DFT results

CdAg₂SiSe₄ [I4̄2m]
functional: DFT-r2SCAN
calculated band gap: 0.78 eV

Sn₄GeSeTe₄ [R3m]
functional: r2SCAN+rVV10
calculated band gap: 0.29 eV

In4Sn4Bi3Sb [P-43m]
functional: DFT-HSE06
calculated band gap: 0.00 eV

ZrHfN₂O [I4mm], +1.5% axial strain along [110] at fixed cross-section
functional: DD-r2SCANH
calculated band gap: 3.27 eV

SnTa₄C₂P [P6̄m2]
functional: optB88-vdW
calculated band gap: 0.00 eV

Cs3AsS3 [R3m]
functional: DFT-HSE06
calculated band gap: 3.16 eV

GaAl₃Rh₆Fe₂ [I4mm]
functional: DFT-r2SCAN
calculated band gap: 0.00 eV

CuAsS [P3̄m1], biaxial ε∥ = -1.6%, (101̄0) plane
functional: DFT-r2SCAN
calculated band gap: 0.00 eV

GaInHf₄ [C2/m]
functional: vdW-DF3-opt1
calculated band gap: 0.00 eV

Al₃Ga₅N₇P [P3m1]
functional: DFT-r2SCAN
calculated band gap: 0.00 eV

AlSiTe₃ [P3̄1m]
functional: DFT-HSE06
calculated band gap: 1.69 eV

CuAu-ordered GaAlAs2 [P-4m2], -2.25% biaxial strain in the (100) plane, other dimensions held
functional: DFT-HSE06
calculated band gap: 1.84 eV

rock-salt barium selenide
functional: DD-r2SCANH
calculated band gap: 3.54 eV
experimental value: band gap = 3.7 eV

Sn₂ZnBeSb₃P [P1]
functional: DFT-HSE06
calculated band gap: 0.60 eV

CeAgO [P4/nmm]
functional: DFT-HSE06
calculated band gap: 0.00 eV

niobium arsenide [R3m]
functional: HSEsol
calculated band gap: 0.00 eV
experimental value: NbAs (I41md): band gap = 0 eV (a metal, no gap)

Ga₅P₃Sb₂ [R3m], lattice parameters set to In₅P₃Sb₂ values
functional: DFT-PBEsol
calculated band gap: 0.00 eV

HfSSe [P3m1]
functional: AM05
calculated band gap: 0.00 eV

rhombohedral perovskite potassium niobate, biaxial ε∥ = +1.6%, (112̄0) plane
functional: DD-PBE0
calculated band gap: 3.98 eV

Cs2KZrOH5 [I4mm], +0.5% uniaxial strain along [100]
functional: DFT-r2SCAN
calculated band gap: 2.26 eV

MgBe4SSe4 [I-4m2]
functional: DFT-HSE06
calculated band gap: 3.45 eV

AlCu₂Ta [Fm3̄m]
functional: DFT-HSE06
calculated band gap: 0.00 eV

ZnCd3S4 [I-42m]
functional: DSH
calculated band gap: 2.82 eV

NiCu3Ag2 [P-3m1]
functional: vdW-DF-cx
calculated band gap: 0.00 eV

Al₂Te₂ClI [P1]
functional: DSH
calculated band gap: 3.17 eV

GaIn₂Na₃O₆ [P3̄1m]
functional: GW (G0W0 from r2SCAN)
calculated band gap: 4.12 eV

CoCs₂S₂F [P3̄m1], uniaxially strained by +0.75% along [0001]
functional: SOGGA11
calculated band gap: 0.57 eV

Mg4CuGa [I422]
functional: r2SCAN+SOC
calculated band gap: 0.00 eV

Ru₂PbO₆ [P3̄1m]
functional: DFT-PBEsol
calculated band gap: 0.00 eV

Bi₂Ti₄SbAs₅ [Pm]
functional: DFT-HSE06
calculated band gap: 0.00 eV

RhCaGeSi₂ [I4mm], lattice parameters set to SrRhGeSi₂ values
functional: HSEsol
calculated band gap: 0.00 eV

AlLaLi₂O₄ [I4̄2m]
functional: DFT (LDA)
calculated band gap: 4.75 eV